* orthorhombic Zr$_2$Hf$_2$CoIrSi$_4$ (space group C222): BLYP (remark: doubtful: it includes the strain energy of another functional's geometry) formation energy per atom -0.41 eV per atom
* tetragonal ZnAl$_2$Se$_4$ (space group I-42m), +2% (110) biaxial strain: PBEsol+U calculated min. direct gap 1.811 eV; vs measured: ZnAl2Se4 (I-4): band gap = 3.52 eV (at 13 K, by optical spectroscopy, on a single crystal)
* Cu2Ga2S3Se (space group R3m): r2SCAN mean density of states in a window of roughly ±0.2 eV centred on E$_F$ 0.540 states/eV per atom
* SrTiO3 (space group R3c): PBEsol minimum optical phonon frequency ω$_{min}$ at the Γ point (imaginary modes negative) 22.01 cm-1, average ε$_∞$ 6.142, long-wavelength refractive index n$_∞$ averaged over polarisation directions 2.478, birefringence (n$_e$ − n$_o$) -0.033; vs measured: SrTiO3 (Pm-3m): electronic permittivity = 6.1 (refractive index squared); SrTiO3 (phase not stated): refractive index = 2.38 (4.2 to 300 K), size of the birefringence = 0.0024 (single crystal, fully 18O-substituted, approximate low-temperature maximum, under 1.40 kV/cm along [110], rotating analyzer)
* trigonal Li$_2$TiN$_2$ (space group P-3m1): r2SCAN cell volume per atom 8.8 Å^3/atom
* LuCuGe (space group P63/mmc), on the lattice of LuCuSi: r2SCAN+SOC calculated bandgap energy 0.00 eV
* monoclinic Cd$_4$Zn$_2$SeS$_3$Te$_2$ (space group C2): PBEsol cell volume per atom 26.2 Å^3/atom
* orthorhombic Ti$_2$N$_2$O (space group Cmc2$_1$): LDA (remark: doubtful) hole effective mass m$_h$* harmonically averaged over directions 1.894 m_e